First-principles data

TiSi (Cmmm) / rSCAN / average DOS within approximately ±0.2 eV of the Fermi level 0.538 states/eV per atom
rhombohedral Al<sub>2</sub>ScGaO<sub>6</sub> (R3), +1.6% biaxial strain in the (11-20) plane / MACE-MPA-0 (machine-learned potential) / strain energy 5.136 meV per atom / mean biaxial stress (tension positive) 5.106 GPa
monoclinic NbTaC<sub>2</sub> (P2/m) / DFT (PBEsol) / average volume per atom 11.0 Å³/atom
monoclinic PdPtSi<sub>2</sub> (P2<sub>1</sub>/m) / PET-OMat-S (machine-learned potential) (remark: without LO-TO splitting) / highest-frequency Γ mode without LO–TO splitting 386 cm^-1
rhombohedral HSbTe<sub>3</sub> (R-3), on the lattice of HAsTe3 / vdW-DF-cx / computed band gap 0.00 eV
hexagonal TiF (P6<sub>3</sub>mc), at 10 GPa / DFT-LDA / crystal density 5.067 g/cm³ / mean NN distance 2.029 Å / shortest Ti–X distance (X any atom) 2.029 Å
hexagonal NiS (P6<sub>3</sub>/mmc), on the lattice of NiSe / r2SCAN+rVV10 / average DOS within approximately ±0.2 eV of the Fermi level 0.832 states/eV per atom / average v<sub>F</sub> 2.396 10⁵ m/s / spin polarization around the Fermi energy -4.61 % / maximum local spin moment 1.262 Bohr magnetons; vs measured: unstrained NiS (nickel arsenide structure, P63/mmc): ordered moment = 1.7 μB (for Ni, low-temperature antiferromagnetic phase)
PtZrS<sub>2</sub>Te<sub>2</sub>, atomically thin sheet / DFT (PBE) (remark: doubtful) / work function 4.38 eV
trigonal NbSrSbS<sub>6</sub> (P312) / DFT-LDA / average volume per atom 24.1 Å³/atom
GaAlNSb (Pmm2) / DFT (PBEsol) / average DOS within approximately ±0.2 eV of the Fermi level 0.307 states/eV per atom / average v<sub>F</sub> 7.340 10⁵ m/s
nordenskiöldine (CaB<sub>2</sub>SnO<sub>6</sub>), -1% biaxial strain in the (10-10) plane / CHGNet 0.3.0 (machine-learned potential) / average volume per atom 11.3 Å³/atom; vs measured: unstrained CaB2SnO6 (R-3): volume = 10.96 Å³/atom (diffraction)
Si7C3Ge4 (R3m), -3% biaxial strain in the (0001) plane / DFT (PBE) / cell parameter a 3.459 Å / unit-cell parameter c 63.93 Å / crystal density 3.935 g/cm³ / mean NN distance 2.105 Å / d<sub>min</sub>(Ge–first shell) 2.284 Å / largest Ge–ligand distance in the first coordination shell 2.403 Å
orthorhombic PbAg<sub>2</sub>GeTe<sub>4</sub> (Ama2), -0.8% biaxial strain in the (001) plane / DFT (r2SCAN) / strain energy 0.674 meV per atom / mean biaxial stress (tension positive) -0.383 GPa
MoWSe<sub>4</sub>, atomically thin sheet / DFT-LDA / computed band gap 1.57 eV
tetragonal Cu<sub>2</sub>WTi (P4mm) / EAM (force field) (remark: doubtful: it relaxed to a cell whose proportions differ from the given one's by over 8%) / G<sub>VRH</sub> 64.69 GPa / E<sub>Hill</sub> 170.7 GPa / elastic stiffness constant C<sub>11</sub> 221.3 GPa / elastic stiffness constant C<sub>12</sub> 141.3 GPa / elastic stiffness constant C<sub>13</sub> 131.4 GPa / elastic stiffness constant C<sub>33</sub> 181.2 GPa
orthorhombic SnSi<sub>3</sub>C<sub>2</sub>Ge<sub>2</sub> (Pmm2), -0.75% uniaxial strain along [010] / TPSS / average DOS within approximately ±0.2 eV of the Fermi level 0.225 states/eV per atom
monoclinic CuP<sub>2</sub> (P2<sub>1</sub>/c), +1% biaxial strain in the (010) plane / DFT (PBE) (remark: doubtful) / mean biaxial stress (tension positive) 1.405 GPa
Mg2SnBr6, sheet / HSE06@PBE / computed band gap 3.76 eV
rock-salt ZrN, +3% uniaxial strain along [111] / DFT (PBE) / average volume per atom 12.3 Å³/atom; vs measured: unstrained ZrN (Fm-3m): volume = 11.99 Å³/atom (diffraction)
monoclinic SnSi<sub>7</sub>C<sub>5</sub>Ge<sub>3</sub> (Pm) / GFN1-xTB (tight binding) / average DOS within approximately ±0.4 eV of the Fermi level 0.232 states/eV per atom
tetragonal Sc<sub>2</sub>YN<sub>3</sub> (I4/mmm) / DFT (PBEsol) / E<sub>form</sub> -1.96 eV/atom
tetragonal Li<sub>2</sub>ClF (P4/mmm) / PET-MAD-S 1.6 (machine-learned potential) / E<sub>form</sub> -2.45 eV/atom
orthorhombic AlCuAgPt (Pmmm) / AM05 / computed band gap 0.00 eV
rhombohedral AlGaP<sub>2</sub> (R3m), -3% biaxial strain in the (0001) plane / SevenNet-0 (machine-learned potential) / average volume per atom 20.4 Å³/atom